With GGA-PBEsol, we obtain for SrBe2N2 (strontium beryllium nitride) in I4/mcm (remark: without LO-TO splitting) an ω_max(Γ) of 1050 cm⁻¹.

With PET-OMAD-S (machine-learned potential), we obtain for α-lithium gallate an elastic constant C44 of 44.79 GPa, a polycrystalline Poisson's ratio ν (Hill average) of 0.258, an isotropic aggregate VP of 6.731 km/s, a vt (polycrystal) of 3.842 km/s and a Debye temperature derived from elastic moduli of 614.7 K. Measurements on LiGaO2 (orthorhombic, class 2mm, Pna21) find a transverse speed of sound of 3500 m/s (piezoelectrically stiffened shear mode v4D).

With GGA-PBEsol, we obtain for LiH in Fm-3m a density ρ of 0.842 g/cm³, a nearest-neighbor distance averaged over all atoms of 1.986 angstrom, a unit cell dimension a of 3.973 angstrom and an average of the 6 shortest interatomic distances from the Li site of 1.986 angstrom. Experiment gives it a density of 0.78 g/cm³ (relative density) and a = 4.085 Å (rock salt, X-ray diffraction).

With GGA-PBEsol, we obtain for B2 ruthenium aluminide in Pm-3m a mean atomic volume of 13.2 A^3/atom. When RuAl (Pm-3m) is measured, the volume is 13.39 Å³/atom (diffraction).

Calculations on GaBAs2 in R3m (+3% uniaxial strain along [0001]) with r²SCAN yield a computed Eg^dir of 0.579 eV.

With r²SCAN, we obtain for CaZn5 in P6/mmm a ρ × λ parallel to the c axis of 10.89 10⁻¹⁶ Ω m².

With PET-OMat-S (machine-learned potential), we obtain for Mo2IrCu in P4mm a mean atomic volume of 14.6 A^3/atom.

With GGA-PBEsol, we obtain for ordered K0.5Li0.5I in P4/mmm a density ρ of 3.475 g/cm³, a nearest-neighbor distance averaged over all atoms of 3.294 angstrom, an average distance from K to its 6 nearest neighbors of 3.297 angstrom and an average distance from Li to its 6 nearest neighbors of 3.297 angstrom.

Calculations on beryllium molybdate (BeMoO4) in F-43m with GGA-PBEsol yield a bulk modulus K of 85 GPa.

With LDA+SOC, we obtain for TiTaRhAl in P4mm a D(E) averaged from about 0.2 eV below to about 0.2 eV above EF of 0.648 states/eV per atom and a Fermi-surface average of vF of 2.883 10⁵ m/s.

With GGA-PBEsol, we obtain for KYTe2 (potassium yttrium telluride) in R-3m a lowest Γ-point phonon frequency excluding acoustic modes (imaginary reported as negative) of 92.44 cm⁻¹, a κl,avg (300 K) of 2.866 W/(m·K), a κL (⊥ c, 300 K) of 3.307 W/(m·K), a lattice thermal conductivity κL along c at 300 K of 1.986 W/(m·K) and a κl,avg (300 K, no isotope scattering) of 2.913 W/(m·K).

With GGA-PBEsol, we obtain for δ-titanium nitride (uniaxial [110] strain of -3.6%) a density ρ of 5.636 g/cm³, a nearest-neighbor distance averaged over all atoms of 2.079 angstrom, a shortest Ti–neighbor distance in the first coordination shell of 2.079 angstrom, a longest center-to-vertex distance in the Ti coordination polyhedron of 2.112 angstrom and a mean ε_trans of 0.904 %. When unstrained TiN (B1, Fm-3m) is measured, the density is 5.39 g/cm³ (298 K, composition about TiN0.97).